Calculations on the Ga5P3As2(11-20) surface (R3m) (film thickness 5.9 Å) with LDA yield an ionization energy of 5.37 eV.
With PBE+D3(BJ), we obtain for a sheet of Hf3TiS8 (P-3m1) (3 layers) an ionization energy of 6.17 eV.
With LDA, we obtain for a free-standing 2D crystal of orthorhombic SnSe (Pnma) (2-layer slab) an ionization energy of 4.59 eV. Experiment gives SnSe (orthorhombic (GeS-type, Pnma)) an ionisation energy of 4.92 eV ((100) face, XPS secondary cut-off).
Calculations on the In2AsSb(100) surface (Pmn2_1) (film thickness 9.1 Å) with PBE yield an ionization energy of 4.73 eV.
Calculations on the (10-11) surface of LuInO3 (R-3) (9.2 Å film) with r2SCAN yield an ionization energy of 5.27 eV.
With HSEsol, we obtain for the (11-20) surface of wurtzite InAs (P63mc) (10.7 Å film) an ionization energy of 5.47 eV. In the lab, InAs (F-43m) shows an ionisation energy of 5.42 eV.
With PBE+D3, we obtain for a (010)-oriented slab of InGaAlAs3 (film thickness ca. 10 Å, Miller indices {100} referred to the underlying tetragonal lattice) an ionization energy of 4.95 eV.
Calculations on a free-standing 2D crystal of Al4TeSeS2 with PBEsol (remark: doubtful) yield an ionization energy of 5.28 eV.
With HSE06@PBE, we obtain for a free-standing 2D crystal of Bi2Sb2Se5S an ionization energy of 5.94 eV.
With HSE06@PBE, we obtain for the (110) surface of chalcopyrite ZnSnP2 (I-42d) (4.0 Å film) an ionization energy of 5.82 eV. As measured, ZnSnP2 (I-42d) has an ionisation energy of 5.2 eV.
Calculations on the CsCNS(100) surface (Pnma) (film thickness 4.0 Å) with PBE yield an ionization energy of 5.42 eV.
Calculations on the (110) surface of rock-salt RbBr (Fm-3m) (7.4 Å film) with r2SCAN yield an ionization energy of 5.55 eV.
Calculations on the Pb2SeTe(110) surface (P4mm) (film thickness 6.3 Å) with r2SCAN yield an ionization energy of 4.61 eV.
Calculations on the GeSiN2O(010) surface (Cm) (film thickness 4.5 Å) with RPBE yield an ionization energy of 6.06 eV.
Calculations on the AlTaO4(001) surface (P2/c) (film thickness 4.9 Å) with SCAN yield an ionization energy of 7.08 eV.
With r2SCAN, we obtain for a (110) film of NaLaO2 (about 8 Å thick, with Sm for the outermost La) an ionization energy of 3.49 eV.